First-principles data

When Zr2Y4CN5 [C2/m] is calculated with BEEF-vdW, the atomic volume is 14.1 Å3/atom.

We ran r2SCAN on rutile MoO2 (remark: doubtful: the cells may be in different spin or electronic states, so their differences needn't come from the stated change) and found that its lattice constant a is 4.634 angstrom and its lattice parameter c is 3.189 angstrom. In experiments on MoO2 (P42/mnm), a = 4.847, c = 2.814 Å (diffraction).

We ran TASK on Nb5Fe intermetallic [P4/mmm] ((001)-plane biaxial strain: +0.8%) and found that its magnetic moment per atom is 0.10 μ_B/atom.

We ran TASK on BaSrCa2O2Te2 [P3m1] and found that its directional harmonic mean hole mass ⟨1/mh*⟩⁻¹ is 0.908 m_0.

When LiSrBi [P63/mmc] is calculated with r2SCAN, the calculated bandgap is 1.08 eV.

We ran r2SCAN on Bi3Al3KCs2H3 [R3] and found that its atomic volume is 29.2 Å3/atom.

We ran PBEsol+U on the barium indium oxide BaIn2O2 [I41/amd] and found that its DOS within ~0.2 eV of EF is 0.551 states/eV per atom.

When RbIO3 [Pmn21] is calculated with PBE0-1/3+SOC, the calculated lowest direct bandgap is 5.458 eV. As measured, RbIO3 (R3m) has a band gap of 4.0 eV (powder).

When the copper mercury indium selenide Cu2HgIn2Se5 [Cm] is calculated with PBEsol+D3, the atomic volume is 24.5 Å3/atom.

When SrCaSn intermetallic [F-43m] is calculated with LDA, the elastic stiffness c44 is 15.96 GPa, the ν_VRH is 0.259, the vL (polycrystal) is 3.922 km s⁻¹, the transverse acoustic velocity vT in polycrystalline form is 2.237 km s⁻¹ and the ΘD (elastic) is 223.0 K.

When the lanthanum yttrium oxide La3YO8 [Cm] is calculated with PBEsol, the total (electronic + ionic) dielectric constant is 15.8.

We ran r2SCAN on Sc4In3N7 [R3m] and found that its lowest Γ-point phonon frequency excluding acoustic modes (imaginary reported as negative) is 67.19 cm^-1, its ε∞ (isotropic average) is 8.557 and its zero-frequency electronic refractive index (directional average) is 2.925.

When Fe4BiAs [Imma] is calculated with HSE06, the magnetic moment per atom is 2.01 μ_B/atom.

We ran PBEsol on the gallium aluminum indium arsenide Ga2AlIn2As5 [R3m] and found that its modulus of rigidity (Hill average) is 33.39 GPa, its VRH-averaged elastic modulus E is 85.06 GPa, its elastic stiffness c11 is 111.7 GPa, its elastic stiffness c12 is 39.81 GPa, its elastic stiffness c13 is 33.96 GPa and its elastic stiffness c33 is 125.5 GPa.

We ran PBEsol on Mg3Ca intermetallic [I4/mmm] (using the Mg3Y cell parameters) and found that its DOS within ~0.2 eV of EF is 0.648 states/eV per atom.

When Ca3SiS [Imma] is calculated with r2SCAN+rVV10 (remark: doubtful: it includes the strain energy of another functional's geometry), the heat of formation is -1.16 eV atom⁻¹.

We ran PBEsol on MgPtZn [Pm] and found that its vL (polycrystal) is 4.142 km s⁻¹, its transverse acoustic velocity vT in polycrystalline form is 2.042 km s⁻¹ and its ΘD (elastic) is 275.9 K.

When SrClBr [P4/nmm] is calculated with PBEsol, the atomic volume is 29.9 Å3/atom.

When BiSbO3 [Pna21] (+1.5% uniaxial strain along [100]) is calculated with r2SCAN, the strain energy Es is 0.906 meV/atom and the σ (uniaxial, tension positive) is 1.098 GPa.

We ran r2SCAN on the copper vanadium nitride CuVN2 [R-3m] and found that its theoretical density is 6.495 g cm⁻³, its mean nearest-neighbor separation is 2.045 angstrom, its lattice constant a is 2.888 angstrom, its lattice parameter c is 15.13 angstrom and its mean distance d_avg of the 6 nearest atoms from the Cu site is 2.194 angstrom.

When Sn2GeSe2S [Cm] is calculated with r2SCAN (remark: doubtful: it relaxed to a cell whose proportions differ from the given one's by over 8%), the bulk modulus is 25 GPa.

We ran LAK on VSi2C3 [P3m1] (remark: doubtful: it includes the strain energy of another functional's geometry) and found that its heat of formation is -0.09 eV atom⁻¹.

We ran LDA on zinc-blende CdTe [F-43m] (+1% uniaxial strain along [001]) and found that its strain energy Es is 0.253 meV/atom and its σ (uniaxial, tension positive) is 0.243 GPa.

We ran r2SCAN+D3(BJ) on V2Ba2Se2OF2 [I4/mmm] (remark: not the ground state) and found that its maximum site-projected spin moment is 2.346 Bohr magnetons.

When CaPdRuSi2 [F222] is calculated with HSE06, the calculated bandgap is 0.00 eV.

When the zinc titanium oxide Zn6TiO8 [Fm-3m] is calculated with PBEsol, the electron effective mass m* is 0.24 m_0.

When Sc3Ir2Ni intermetallic [Cmmm] is calculated with r2SCAN+rVV10, the heat of formation is -0.91 eV atom⁻¹.

We ran HSE06 on AlGa2NAs2 [Imm2] (+2.25% uniaxial strain along [100]) and found that its calculated bandgap is 0.48 eV.

When ZrHfN2O [I4mm] is calculated with r2SCAN, the lowest Γ-point phonon frequency excluding acoustic modes (imaginary reported as negative) is 174.3 cm^-1, the average lattice thermal conductivity at 300 K is 23.48 W/m·K and the orientation-averaged phonon thermal conductivity at 300 K for isotopically pure material is 23.64 W/m·K.

When NiCu3 intermetallic [Pm-3m] is calculated with MACE-MPA-0 (machine-learned potential), the heat of formation is 0.01 eV atom⁻¹.

We ran PET-OMat-S (machine-learned potential) on NbLiSO6 [R3] and found that its bulk modulus is 148 GPa.

We ran HSE06 on the lithium strontium phosphide LiSrP [P4/nmm] and found that its calculated lowest direct bandgap is 1.526 eV.